DFT results

In the lab, PbCO3 (Pnma) shows a volume of 13.50 Å³/atom (diffraction). With LDA, we obtain for PbCO3 (lead carbonate) (Pmmn, #59) a volume of 11.5 Å³/atom. Calculations on Co2Ni2In2BiSb (Pm) with PBEsol yield a formation energy of -0.03 eV/atom. With PBEsol, we obtain for Mn5In2Al (I4/mmm) an elastic constant C44 of 96.66 GPa, a Poisson's ratio (Hill average) of 0.292, a longitudinal speed of sound in a polycrystal of 5.407 km/s, a transverse speed of sound in a polycrystal of 2.931 km/s and an elastic Debye temperature of 405.9 K. Calculations on TiMoGe (Pnma) with r²SCAN yield a density of states within about 0.4 eV of the Fermi level of 0.499 states/eV per atom.